Computed values

zinc blende AlN with Si on 12.5% of the cation sites and compensating vacancies on 4.17% of the cation sites, stress-free, one quasi-random Al40Si6N48 cell
functional: DFT (r2SCAN)
remark: not checked against measurements
a lattice parameter: 4.346 angstrom

rock salt AlN with Zr on 18.8% of the cation sites and compensating vacancies on 6.25% of the cation sites, stress-free, one quasi-random Al36Zr9N48 cell
functional: DFT-PBEsol
remark: not checked against measurements
a lattice parameter: 4.189 angstrom

La,Mo-codoped polar orthorhombic HfO$_{2}$ (Pca2₁) with 6.25% La and 3.12% Mo on the cation sites, cell and ions relaxed to zero stress, single Hf$_{29}$La$_{2}$MoO$_{64}$ SQS cell
functional: DFT-PBEsol
remark: not checked against measurements
a lattice parameter: 5.260 angstrom
lattice constant b: 5.060 angstrom
cell length c: 5.080 angstrom

zinc blende Al0.75Sc0.25N with Hf on 6.25% of the cation sites and compensating vacancies on 2.08% of the cation sites, stress-free, one quasi-random Al32Sc12Hf3N48 cell
functional: r2SCAN+rVV10
remark: not checked against measurements
a lattice parameter: 4.533 angstrom

rutile-type TiO$_{2}$–SnO$_{2}$ superlattice with (100) interfaces, 1 and 1 cation planes in turn, stress-free, space group Cmm2, the ideal rutile cell's axes
functional: DFT (LDA)
remark: not checked against measurements
unit cell parameter a: 4.653 angstrom
lattice parameter b: 4.653 angstrom
unit-cell dimension c: 3.051 angstrom
volume per formula unit: 33.03 Å^3
largest deviation of α, β or γ from 90°: 0.3 deg

perovskite CaTiO3 with 2 La for Ca and 1 Ca vacancy in 8 formula units, lowest arrangement found, stress-free, space group Pmm2, pseudocubic axes a ≤ b ≤ c
functional: r2SCAN+rVV10
remark: not checked against measurements
unit cell parameter a: 3.820 angstrom
lattice parameter b: 3.829 angstrom
unit-cell dimension c: 3.870 angstrom
volume per formula unit: 56.62 Å^3

polar orthorhombic (Pca21) HfO2 with La on 3.12% of the cation sites and Ta on 3.12% of the cation sites, stress-free, one quasi-random Hf30LaTaO64 cell
functional: DFT-PBEsol
remark: not checked against measurements
a lattice parameter: 5.242 angstrom
lattice constant b: 5.036 angstrom
cell length c: 5.059 angstrom

Y,F-codoped polar orthorhombic ZrO$_{2}$ (Pca2₁) with Y on 3.12% of cation sites and F on 1.56% of anion sites, cell and ions relaxed to zero stress, single Zr$_{31}$YO$_{63}$F SQS cell
functional: DFT (LDA)
remark: not checked against measurements
a lattice parameter: 5.220 angstrom
lattice constant b: 5.025 angstrom
cell length c: 5.043 angstrom

sphalerite-type AlN with 8.33% Ca occupancy of the cation sites and 8.33% O occupancy of the anion sites, cell and ions relaxed to zero stress, single Al$_{44}$Ca$_{4}$N$_{44}$O$_{4}$ SQS cell
functional: DFT-PBEsol
remark: not checked against measurements
a lattice parameter: 4.434 angstrom

zinc-blende phase of Al$_{0.67}$Sc$_{0.33}$N in which zinc substitution for 6.25% of the cations is compensated by vacancies on 2.08% of the nitrogen sublattice, cell and ions relaxed to zero stress, single Al$_{29}$Sc$_{16}$Zn$_{3}$N$_{47}$ SQS cell
functional: r2SCAN+rVV10
remark: not checked against measurements
a lattice parameter: 4.541 angstrom

AuGa [No. 62], lattice constants ordered as b < a < c
functional: DFT (r2SCAN)
unit-cell parameter a: 6.165 angstrom
lattice parameter b: 3.622 angstrom
cell length c: 6.352 angstrom
observed: a = 6.267, b = 3.421, c = 6.397 Å (diffraction, on the paper's own axes)

wurtzite GaN co-doped with Li (12.5% of cation sites) and Hf (25% of cation sites), cell and ions relaxed to zero stress, single Ga$_{30}$Hf$_{12}$Li$_{6}$N$_{48}$ SQS cell
functional: DFT (LDA)
remark: not checked against measurements
a lattice parameter: 3.290 angstrom
cell length c: 5.056 angstrom

polar orthorhombic (Pca21) HfO2 with Gd on 6.25% of the cation sites and compensating vacancies on 1.56% of the O sites, (001) film at +1% biaxial strain, one quasi-random Hf30Gd2O63 cell
functional: DFT (r2SCAN)
remark: not checked against measurements
a lattice parameter: 5.320 angstrom
lattice constant b: 5.100 angstrom
cell length c: 5.063 angstrom

Pca2_1 Hf$_{0.5}$Zr$_{0.5}$O$_{2}$:(La,Si) with 6.25% La and 3.12% Si on the cation sublattice and 1.56% charge-compensating V_O on the O sublattice, cell and ions relaxed to zero stress, single Zr$_{15}$Hf$_{14}$La$_{2}$SiO$_{63}$ SQS cell
functional: hybrid DFT (HSE06)
remark: not checked against measurements
a lattice parameter: 5.281 angstrom
lattice constant b: 5.082 angstrom
cell length c: 5.140 angstrom

polar orthorhombic (Pca21) Hf0.5Zr0.5O2 with La on 6.25% of the cation sites, compensating vacancies on 1.56% of the O sites and uncompensated vacancies on 3.12% of the O sites, stress-free, one quasi-random Hf15Zr15La2O61 cell
functional: DFT (r2SCAN)
remark: not checked against measurements
a lattice parameter: 5.290 angstrom
lattice constant b: 5.073 angstrom
cell length c: 5.108 angstrom

w-AlN, (0001) thin film under 0% biaxial strain
functional: DFT (r2SCAN)
remark: not checked against measurements
a lattice parameter: 3.107 angstrom
cell length c: 4.978 angstrom

zinc blende Al0.75Sc0.25N with Si on 12.5% of the cation sites and compensating vacancies on 4.17% of the cation sites, stress-free, one quasi-random Al28Sc12Si6N48 cell
functional: r2SCAN+rVV10
remark: not checked against measurements
a lattice parameter: 4.469 angstrom

HfO$_{2}$ in the polar orthorhombic Pca2_1 structure doped with Sn at 3.12% of cation sites and containing uncompensated O vacancies at 1.56% of O sites, cell and ions relaxed to zero stress, single Hf$_{31}$SnO$_{63}$ SQS cell
functional: DFT-PBEsol
remark: not checked against measurements
a lattice parameter: 5.239 angstrom
lattice constant b: 5.011 angstrom
cell length c: 5.053 angstrom

defective WZ Al$_{0.67}$Sc$_{0.33}$N ([V$_{cation}$] = 2.08% of cation sites, [V_N] = 2.08% of N sites, mutually compensating), cell and ions relaxed to zero stress, single Al$_{31}$Sc$_{16}$N$_{47}$ SQS cell
functional: DFT (r2SCAN)
a lattice parameter: 3.280 angstrom
cell length c: 4.981 angstrom

wurtzite GaN co-doped with Zn (16.7% of cation sites) and Ti (16.7% of cation sites), (0001) layer biaxially strained by +2%, one Ga$_{32}$Zn$_{8}$Ti$_{8}$N$_{48}$ quasirandom cell, no configurational averaging
functional: DFT (r2SCAN)
remark: not checked against measurements
a lattice parameter: 3.281 angstrom
cell length c: 5.121 angstrom

random bcc W0.917Ti0.083 alloy
functional: DFT (r2SCAN)
a$_{0}$: 3.166 angstrom
⟨r_Ti-Ti⟩, mean bond length: 2.778 angstrom
average titanium-tungsten bond length: 2.751 angstrom
⟨r_W-W⟩, mean bond length: 2.740 angstrom

SrTiO$_{3}$ (perovskite, 8 f.u. cell, 1 Sc in place of Ti, 1 F in place of O), most stable configuration found, fully relaxed, monoclinic Cm, pseudocubic a ≤ b ≤ c
functional: DFT (LDA)
remark: not checked against measurements
unit cell parameter a: 3.873 angstrom
lattice parameter b: 3.875 angstrom
unit-cell dimension c: 3.875 angstrom
volume per formula unit: 58.16 Å^3
average cation–anion–cation bond angle between linked octahedra: 168.0 deg
largest deviation of α, β or γ from 90°: 0.2 deg

Pca2_1 HfO$_{2}$:(Gd,Sc) with 6.25% Gd and 6.25% Sc on the cation sublattice and 3.12% charge-compensating V_O on the O sublattice, cell and ions relaxed to zero stress, single Hf$_{28}$Gd$_{2}$Sc$_{2}$O$_{62}$ SQS cell
functional: DFT (r2SCAN)
remark: not checked against measurements
a lattice parameter: 5.254 angstrom
lattice constant b: 5.049 angstrom
cell length c: 5.105 angstrom

Lu-doped wurtzite Al$_{0.75}$Sc$_{0.25}$N with Lu on 4.17% of cation sites, cell and ions relaxed to zero stress, single Al$_{34}$Sc$_{12}$Lu$_{2}$N$_{48}$ SQS cell
functional: DFT (r2SCAN)
remark: not checked against measurements
a lattice parameter: 3.248 angstrom
cell length c: 5.031 angstrom